DFT results

Task: estimate the LAK result for RhTi₂ (I4/mmm) (-2.4% biaxial strain parallel to (001)).
Answer: volume 15.5 Å³/atom

Q: What does r2SCAN meta-GGA give for GaMo₆Ti (Amm2)?
A: The electron-phonon coupling constant λ is 0.820 and the electrons' mean free path at 300 K is 3.433 nm.

Task: estimate the DFT (PBEsol) result for magnesium cyanamide (I4̄2d).
Answer: calculated band gap 4.08 eV

Task: estimate the revTPSS result for Al₂CdTe₄ (P4̄2m) (remark: doubtful).
Answer: hole mass (harmonic mean over directions) 0.626 m_e

In the lab, ZrAg (P4/nmm) shows a volume of 19.85 Å³/atom (diffraction).
Q: What does PET-OMat-S (machine-learned potential) give for ZrAg (P3̄m1)?
A: The volume is 20.7 Å³/atom.

Q: What does r2SCAN meta-GGA give for TiTa₂C₃ (P4/nmm)?
A: The energy of formation is -0.88 eV/atom.

Task: estimate the mTASK result for Ba3SSe2 (P-3m1).
Answer: mean electron mass 0.45 m_e

Q: What does PBEsol+DMFT give for L12 FePd3 (Pm-3m) (+1.5% biaxial strain in the (110) plane)?
A: The largest lasting moment of a d shell in the paramagnet is 3.018 μB and the largest instantaneous moment of a d shell is 3.118 μB.